Computed values

DFT-PBEsol run on Mg2CdZn2Se5 in R3m (remark: doubtful) finished: static dielectric constant = 9.3
DFT-PBEsol run on La2AuSi (lanthanum gold silicide) in Pmmm finished: lowest optical phonon at the zone centre (negative if imaginary) = 55.45 cm⁻¹
DFT-PBEsol run on ordered Cs0.5Na0.5H in R3m finished: elastic constant C33 = 43.38 GPa, elastic constant C44 = 5.83 GPa, Poisson's ratio (Hill average) = 0.340, longitudinal speed of sound in a polycrystal = 2.699 km/s, transverse speed of sound in a polycrystal = 1.330 km/s, elastic Debye temperature = 160.8 K
SCAN+rVV10 run on TeSeO4 in Pmc21 finished: mean electron effective mass = 0.87 electron masses
PET-OMat-S (machine-learned potential) run on L10 AuCu in P4/mmm, [001] axis strained uniaxially by -1.6% finished: energy relative to the unstrained cell = 0.220 meV/atom, uniaxial stress, positive in tension = -0.284 GPa
PET-OMat-S (machine-learned potential) run on Ag3SbO4 in P-43n, [110] axis strained uniaxially by +1% (remark: without LO-TO splitting) finished: highest zone-center phonon frequency = 644 cm⁻¹
DFT-r2SCAN run on Lu3N2 (lutetium nitride) in R-3m finished: formation energy = -1.59 eV per atom
DFT-HSE06 run on ordered Hg0.2Zn0.8Te in R3m, at 1 gigapascals finished: change in volume = -2.062 %
revTPSS run on TiSnTaSe6 (titanium tin tantalum selenide) in P3m1, biaxial ε∥ = +2%, (10-10) plane finished: density of states within about 0.2 eV of the Fermi level = 0.350 states/eV per atom
PBEsol+D3(BJ) run on CsKLi4AsP in Pmm2 finished: elastic Debye temperature = 267.1 K
optB86b-vdW run on PdCu4Sb (palladium copper antimonide) in F-43m, under +3.38% shear between [001] and [110] finished: calculated band gap = 0.00 eV
DFT-PBEsol run on Pb2CdSnSe4 (lead cadmium tin selenide) in P2/m finished: volume = 26.3 Å³ per atom
DFT-PBEsol run on ScGa5N6 (scandium gallium nitride) in P3m1 finished: formation energy = -0.74 eV per atom
DFT-HSE06 run on B3N2Sb in P-4m2 finished: formation energy = 0.00 eV per atom
PET-OMat-S (machine-learned potential) run on Pt2Ni2CuRu3 in Fmmm finished: shear modulus (Hill average) = 105.4 GPa, Young's modulus (Hill average) = 274.7 GPa, highest zone-centre vibration of the computed cell = 253.3 cm⁻¹, energy of mixing from PtNiCu2 and PtNiRu2 in the P4/mmm structure = 43.85 meV/atom, Poisson's ratio (Hill average) = 0.303, longitudinal speed of sound in a polycrystal = 5.243 km/s
r²SCAN+SOC run on Pt-Cu-Zn compound Pt2CuZn in I4/mmm finished: density of states within about 0.2 eV of the Fermi level = 0.361 states/eV per atom, mean Fermi velocity = 7.448 10⁵ m/s
DFT-HSE06 run on La3In2Ga in P-3m1, +0.75% uniaxial strain along [11-20] finished: volume = 29.7 Å³ per atom
sX-LDA run on Sc2O2S in P-3m1, biaxial ε∥ = +3%, (0001) plane finished: calculated band gap = 3.11 eV
HISS run on TiRh2Ge (titanium rhodium germanide) in I4/mmm finished: volume = 13.7 Å³ per atom
PET-MAD-S 1.6 (machine-learned potential) run on FrCs2I2Br in Cm finished: volume = 56.8 Å³ per atom
rVV10 run on orthorhombic GeS in Pnma, [001] axis strained uniaxially by +1.6% finished: volume = 22.3 Å³ per atom [experiment: unstrained GeS (Pnma): volume 20.48 Å³/atom (diffraction)]
r²SCAN+rVV10 run on cinnabar (HgS) in P3221, -0.75% uniaxial strain along [0001] finished: volume = 24.0 Å³ per atom [experiment: unstrained HgS (P3221): volume 23.55 Å³/atom (diffraction)]
DFT-HSE06 run on MgTeO4 in I-4 finished: density = 2.623 g/cm³, mean distance to the nearest neighbour = 1.820 Å, lattice constant a = 5.753 Å, lattice constant c = 8.261 Å, mean distance from the Te site to its 4 nearest neighbours = 1.796 Å
PET-OMAD-S (machine-learned potential) run on BaTaO3 (barium tantalum oxide) in Pm-3m finished: volume = 13.5 Å³ per atom